Compound	Space group	Case	Functional	Remark	Result	experiment
VWSe4	-	2D slab, at the lattice parameters of NbWSe4	r2SCAN	-	calculated electronic band gap 0.0 eV	-
MgCuZn4O6	P3m1	-	PBE	-	cell volume per atom 12 Å^3/atom	-
Pb2TiSnO6	Pmm2	-	SevenNet-l3i5 (machine-learned potential)	-	minimum optical phonon frequency ω_min at the Γ point (imaginary modes negative) -65.30 cm⁻¹	-
Li2VNbO6	R3	-	SevenNet-0 (machine-learned potential)	-	elastic stiffness coefficient c44 14.71 GPa; Poisson's ratio (Voigt–Reuss–Hill average) 0.402; longitudinal wave speed c_L in a polycrystal 5.306 km s⁻¹; isotropic aggregate V_S 2.152 km s⁻¹; Debye temperature (elastic) 331.1 K	-
fluorite-type MgF2	-	-	AM05	doubtful: it includes the strain energy of another functional's geometry	energy difference ΔE with respect to the Pa-3 phase 83.04 meV atom⁻¹	-
CoCd5O6	P3m1	-	CHGNet 0.3.0 (machine-learned potential)	-	cell volume per atom 16 Å^3/atom	-
Li2FeTe2	P-4m2	under biaxial strain of +1% in the (001) plane	PBE	not the ground state	near-E_F spin polarization -98.52 %; largest local magnetic moment (spin contribution) 3.339 μB; strain energy per atom 0.790 meV atom⁻¹; average in-plane stress (σ_xx + σ_yy)/2 (tensile > 0) 0.454 GPa	-
MoC	P63/mmc	-	PBEsol	-	D(E) averaged from about 0.2 eV below to about 0.2 eV above E_F 0.334 states/eV per atom	-
Ge15Si	Pm	-	RPBE	doubtful: so small a gap may close between the k-points	calculated electronic band gap 0.1 eV	-
WMo	Cmme	+1.6% biaxial strain in the (001) plane	SevenNet-0 (machine-learned potential)	-	strain energy per atom 3.358 meV atom⁻¹; average in-plane stress (σ_xx + σ_yy)/2 (tensile > 0) 1.763 GPa	-
Ga4As3Bi	Pmm2	under biaxial strain of +1.5% in the (001) plane	RPBE	-	D(E) averaged from about 0.2 eV below to about 0.2 eV above E_F 0.010 states/eV per atom	-
ZrTiSi4	Amm2	at 12 GPa	r2SCAN	-	D(E) averaged from about 0.2 eV below to about 0.2 eV above E_F 0.195 states/eV per atom	-
rutile VO2	P42/mnm	-	CHGNet 0.3.0 (machine-learned potential)	doubtful: it relaxed to a cell whose proportions differ from the given one's by over 8%	cell volume per atom 10 Å^3/atom	volume = 9.77 Å³/atom (diffraction)
Cd3Al2SnO8	Cm	-	r2SCAN	-	m_e* 0.27 m_0	-
MgV2O4	I41/amd	under biaxial strain of +0.5% in the (001) plane	CHGNet 0.3.0 (machine-learned potential)	-	strain energy per atom 0.264 meV atom⁻¹; average in-plane stress (σ_xx + σ_yy)/2 (tensile > 0) 0.078 GPa	-
GeHfO4	P312	-	PBEsol	-	m_e* 0.73 m_0	-
PbSi5N8	Pm	-	LDA	doubtful	directional harmonic mean hole mass ⟨1/m_h*⟩⁻¹ 2.012 m_0	-
LiBaAs	P-6m2	+2.4% biaxial strain in the (0001) plane, other dimensions held	GW (G0W0 from PBEsol)	-	calculated electronic band gap 1.0 eV	-
AlInN2	Cm	-	r2SCAN	-	calculated electronic band gap 1.6 eV	Al0.5In0.5N (alloy, wurtzite, P63mc): optical gap = 2.56 eV (film, sputtered on sapphire, degenerate n-type 10^20-10^21 cm-3, Burstein-Moss shifted)
ScTaO4	Cmmm	-	r2SCAN	-	calculated electronic band gap 3.0 eV	-
MgSi2	R-3m	+1.6% strain along the [0001] axis, no transverse cell relaxation	CHGNet 0.3.0 (machine-learned potential)	-	strain energy per atom 0.791 meV atom⁻¹; uniaxial tensile stress (negative in compression) 0.769 GPa	-
Zn2InAl3O8	R-3m	at 8 GPa	PBE	-	m_e* 0.30 m_0	-
MgPbO2	-	2D slab, strained +1.5% along both in-plane axes	PBE0@PBE	doubtful	ionisation energy 5.8 eV	-
D019 Ti3Ga	-	under biaxial strain of +0.75% in the (0001) plane	r2SCAN	without LO-TO splitting	highest-frequency Γ mode without LO–TO splitting 291 cm⁻¹	-